| formula | symmetry | case | experimental value | functional | remark | result |
|---|---|---|---|---|---|---|
| W₃VS₈ (tungsten vanadium sulfide) | P6̄m2 | - | - | PBE+D3(BJ) | - | density of states within about 0.4 eV of the Fermi level 0.162 states/eV per atom; spin polarisation near the Fermi level -20.08 %; largest spin moment on one atom 0.677 μB |
| SSeW | Imm2 | - | SSeW (P3m1): optical gap = 1.9 eV (film, 1 layer, 0 K, photoluminescence) | GFN1-xTB (tight binding) | - | calculated band gap 1.5 eV |
| rutile titanium dioxide | - | uniaxially strained by -1% along [001] | unstrained TiO2 (rutile, P42/mnm): smallest direct gap = 3.2 eV | HSE06 | - | calculated smallest direct gap 3.344 eV |
| Sn5SiGe6 | P3m1 | -2% biaxial strain in the (11-20) plane | - | MS2 | doubtful | energy relative to the unstrained cell 8.456 meV/atom |
| dhcp aluminum | P6₃/mmc | starting from the P63/mmc structure | Al (Fm-3m): volume = 16.41 Å³/atom (diffraction) | EAM (force field) | - | volume 17 Å³/atom |
| lithium niobate-type FeO₃Ti | - | under 5 GPa | FeO3Ti (LiNbO3-type, R3c) at ambient pressure: a = 5.124, c = 13.747 Å (hexagonal setting, synchrotron powder XRD); FeO3Ti (wangdaodeite (LiNbO3 type), R3c) at ambient pressure: density = 4.9 g/cm³ | PBEsol | - | lattice constant a 5.002 Å; lattice constant c 13.66 Å; density 5.106 g/cm³; mean distance to the nearest neighbour 1.912 Å; mean distance from the Fe site to its 6 nearest neighbours 2.051 Å |
| BN₃Sc₂ | P3̄m1 | - | - | r2SCAN | - | calculated band gap 0.5 eV |
| wurtzite GeSi | - | - | - | GFN1-xTB (tight binding) | - | shear modulus (Hill average) 38.09 GPa; Young's modulus (Hill average) 97.87 GPa; energy relative to the Pmm2 structure 18.53 meV/atom |
| intermetallic HfTiMo₂ | P2/m | under 4.5 GPa | - | CHGNet 0.3.0 (machine-learned potential) | - | volume 17 Å³/atom |
| intermetallic NiFe | R3̄m | +1.5% (0001) biaxial strain, out-of-plane dimension fixed | unstrained Fe0.5Ni0.5 (alloy, Fm-3m): ordered moment = 2.6 μB (for Fe, neutron diffraction and magnetometry) | r2SCAN | - | density of states within about 0.2 eV of the Fermi level 0.909 states/eV per atom; mean Fermi velocity 3.652 10⁵ m/s; spin polarisation near the Fermi level -70.79 %; largest spin moment on one atom 2.874 μB |
| Mg₃CdF₈ (magnesium cadmium fluoride) | P2/m | - | - | PBEsol | - | energy relative to the Pmmm order -12.42 meV/atom |
| SrBaPb₂S₆ (strontium barium lead sulfide) | I4̄2m | under 2 GPa | - | LDA | doubtful | density of states within about 0.2 eV of the Fermi level 0.087 states/eV per atom |
| YAl₃O₆ (yttrium aluminum oxide) | R3 | uniaxially strained by +0.8% along [0001] | - | PBEsol | - | electron effective mass 0.42 m_e |
| Sr₂ScCoO₅ (strontium scandium cobalt oxide) | Ima2 | - | - | PBE+U | - | lattice constant a 15.32 Å; lattice constant b 5.913 Å; lattice constant c 5.776 Å |
| Cs₂SnCdCl₆ (cesium tin cadmium chloride) | P4/mmm | cell parameters taken from Cs₂SnGeCl₆ | - | PBEsol | - | mean distance to the nearest neighbour 2.848 Å; mean distance from the Cd site to its 6 nearest neighbours 2.643 Å |
| Co2AgAl | Fm-3m | - | - | PET-OMat-S (machine-learned potential) | - | bulk modulus 150 GPa |
| 3R-tantalum diselenide | - | - | - | PBE+D3(BJ) | - | formation energy -0.8 eV/atom |
| MgZnSe₂ (magnesium zinc selenide) | R3̄m | uniaxially strained by +2% along [0001] | - | HSE06@PBE | - | calculated smallest direct gap 1.419 eV |
| intermetallic Ni₂MnGa | Fm3̄m | - | saturation moment per atom = 1.05 μB | RPBE | - | magnetic moment 1.0 μB/atom |
| wurtzite boron phosphide | - | - | BP (sphalerite, F-43m): density = 2.97 g/cm³ (theoretical (X-ray) density) | PBEsol | - | density 3.005 g/cm³; mean distance to the nearest neighbour 1.952 Å; lattice constant a 3.180 Å; lattice constant c 5.275 Å; mean distance from the P site to its 4 nearest neighbours 1.957 Å |
| TaW4CN4 | P-6m2 | - | - | PET-OMAD-S (machine-learned potential) | - | shear modulus (Hill average) 160.4 GPa; Young's modulus (Hill average) 418.4 GPa; elastic constant C11 565.5 GPa; elastic constant C12 217.4 GPa; elastic constant C13 250.7 GPa; elastic constant C33 649.3 GPa |
| elpasolite Cl₆Cs₂LiLu | - | - | - | r2SCAN | - | volume 28 Å³/atom |
| GeSi7 | R3m | - | - | PET-OMat-S (machine-learned potential) | without LO-TO splitting | highest zone-center phonon 497 cm-1 |
| Sc₇InN₈ (scandium indium nitride) | P2/m | (001) biaxial strain, ε = -1.5% | - | PBE | - | longest distance from N to its first shell of neighbours 2.323 Å; strain normal to the (001) plane 0.670 % |
| As₃In₄Sb | Pmm2 | - | - | r²SCANh | doubtful: it includes the strain energy of another functional's geometry | energy relative to the I-42m order 3.286 meV/atom |
| BaPbHf2O6 | Cm | - | - | PBE0@PBE | - | calculated smallest direct gap 5.967 eV |
| cubic SrTiO3 | Pm-3m | -0.75% biaxial strain in the (001) plane | unstrained SrTiO3 (Pm-3m): volume = 11.91 Å³/atom (diffraction) | rigid-ion Morse (force field) | - | volume 12 Å³/atom |
| AuAlSe₂ (gold aluminum selenide) | - | nanosheet | - | PBE | - | lowest optical phonon at the zone centre (negative if imaginary) -52.76 cm⁻¹ |
| Y₂Sc₂InN₅ (yttrium scandium indium nitride) | P1 | P1-type order, 53% pairs of dissimilar atoms | - | LDA | doubtful: it includes the strain energy of another functional's geometry | energy relative to the C2/m order -0.903 meV/atom |
| GeSi₂Sn | P4̄m2 | - | - | SCAN | - | formation energy 0.2 eV/atom |
| HfS₃Se₅Sn₃ | Pm | - | - | PET-OMat-S+D3(BJ) (machine-learned potential) | - | volume 24 Å³/atom |
| SrCaTi₂O₆ (strontium calcium titanium oxide) | P4/mmm | - | - | LAK | - | calculated band gap 2.6 eV |